{"compound": "HfTa7Ge8As7Se", "space_group": "P4mm", "method": "r2SCAN, with independent particles", "film n at 365 nm": 3.93}
{"compound": "FeAl", "space_group": "P213", "method": "revTPSS", "formation enthalpy [eV/atom]": -0.18, "measured": "FeAl (Pm-3m): formation enthalpy = -50 kJ/mol, or -0.26 eV/atom (thermochemical measurement)"}
{"compound": "AlLiGe6", "space_group": "P-1", "method": "r2SCAN+rVV10", "bulk elastic modulus [GPa]": 67}
{"compound": "Tl2Pb2Zr2TaNbO12", "space_group": "Pm", "method": "DFT-r2SCAN", "volume per atom [Å^3/atom]": 14.0}
{"compound": "AlGaNiLi", "space_group": "F-43m", "method": "DFT-r2SCAN", "bulk elastic modulus [GPa]": 113}
{"compound": "t-AlF3", "method": "DFT-r2SCAN", "bulk elastic modulus [GPa]": 118, "measured": "AlF3 (R-3c): bulk modulus = 53.06 GPa (powder, 295 K, diamond-anvil X-ray diffraction)"}
{"compound": "Ti4Cu3Na5O12", "space_group": "C2/m", "system": "window: 50 140", "method": "r2SCAN+U", "remark": "with a line 92% as strong at 109 cm⁻¹", "wavenumber of the most intense infrared band in the 50–140 cm⁻¹ region [cm⁻¹]": 103}
{"compound": "MnNaTe2", "space_group": "Pc", "method": "DFT-r2SCAN", "calculated band-gap energy [eV]": 0.00}
{"compound": "Sc4S3", "space_group": "R-3m", "system": "spin-orbit: if heavy", "method": "DFT-r2SCAN", "r2SCAN logarithmically averaged phonon energy ħω_log, with the spin-orbit coupling correction if any [meV]": 19.2, "clean-limit λL (r2SCAN, SOC-corrected where applicable) [nm]": 93, "clean-limit coherence length (r2SCAN, with any SOC correction) [nm]": 2668, "product λ⟨ω²⟩ of EPC constant and mean square phonon frequency in r2SCAN, with any SOC correction [meV²]": 190}
{"compound": "TaHfGe2As2", "space_group": "P4mm", "method": "DFT-PBEsol", "modulus of rigidity [GPa]": 91, "E [GPa]": 224}
{"compound": "W3Lu2O12", "space_group": "R-3c", "method": "DFT-r2SCAN", "volume per atom [Å^3/atom]": 21.0}
{"compound": "Ni2SeO3F2", "space_group": "Pnma", "method": "r2SCAN+U", "modulus of rigidity [GPa]": 52, "E [GPa]": 132}
{"compound": "ZrSc2BC3", "space_group": "P4/mmm", "method": "DFT-PBEsol", "magnetic moment [Bohr magnetons per atom]": 0.00}
{"compound": "Cs2HgSiSe4", "space_group": "Fddd", "method": "DFT-r2SCAN", "formation enthalpy [eV/atom]": -0.96}
{"compound": "SnAlF5", "space_group": "P2_12_12_1", "method": "HSE06, on the structure from r2SCAN", "HSE06 electronic dielectric constant": 2.49}
{"compound": "Hf3ScNi3TlTe8", "space_group": "Pm", "method": "DFT-r2SCAN", "modulus of rigidity [GPa]": 13, "E [GPa]": 32}